Calculated properties

r²SCAN+D3(BJ) run on InGaAlAs3 in P3m1 (remark: doubtful: it includes the strain energy of another functional's geometry) finished: heat of formation = -0.4 eV atom⁻¹
PBE run on ScNbSi2 in Pmc2_1, no. 26 finished: heat of formation = -0.7 eV atom⁻¹
PBEsol run on Co2GeSi in C2/m (remark: doubtful: it includes the strain energy of another functional's geometry) finished: heat of formation = -0.4 eV atom⁻¹
r2SCAN run on In2AlAs2Sb in P3m1 finished: heat of formation = -0.3 eV atom⁻¹
r²SCAN+D3(BJ)-ATM run on BiSbTe3 in Cm (remark: doubtful: it includes the strain energy of another functional's geometry) finished: heat of formation = -0.2 eV atom⁻¹
r2SCAN run on In3GaSe6 in R3, no. 146 (remark: doubtful: it includes the strain energy of another functional's geometry) finished: heat of formation = -0.6 eV atom⁻¹
PBE run on hafnium titanate in C2/m, no. 12 (remark: doubtful: it includes the strain energy of another functional's geometry) finished: heat of formation = -3.2 eV atom⁻¹; vs experimental value: HfTiO4 (orthorhombic alpha-PbO2 type, disordered, Pbcn): formation enthalpy = -2034 kJ/mol (powder, 298 K, oxide-melt solution calorimetry with tabulated oxide enthalpies)
PET-OMAD-S (machine-learned potential) run on NbMo2 in P-3m1, no. 164 finished: heat of formation = -0.1 eV atom⁻¹
LDA run on PdNiSi2 in Pmm2, no. 25 (remark: doubtful: it includes the strain energy of another functional's geometry) finished: heat of formation = -0.5 eV atom⁻¹
r2SCAN run on Na2TaNbO6 in R3, no. 146 finished: heat of formation = -2.8 eV atom⁻¹
PBEsol run on titanium dioxide in P6_222, no. 180 finished: heat of formation = -3.0 eV atom⁻¹; vs experimental value: TiO2 (orthorhombic): formation enthalpy = -912 kJ/mol (293 K)
r2SCAN run on Al7Ga2P3As6 in Cm, no. 8 (remark: doubtful: it includes the strain energy of another functional's geometry) finished: heat of formation = -0.6 eV atom⁻¹
PET-OMat-S (machine-learned potential) run on Al2NP in R3m, no. 160 finished: heat of formation = -0.7 eV atom⁻¹
PET-OMat-S (machine-learned potential) run on Sc4AlN5 in C2/m, no. 12 finished: heat of formation = -1.8 eV atom⁻¹
r2SCAN run on Hf3ZrCN3 in Amm2 finished: heat of formation = -1.8 eV atom⁻¹
PBE run on HfTi3S2O6 in C2/m, no. 12 finished: heat of formation = -2.5 eV atom⁻¹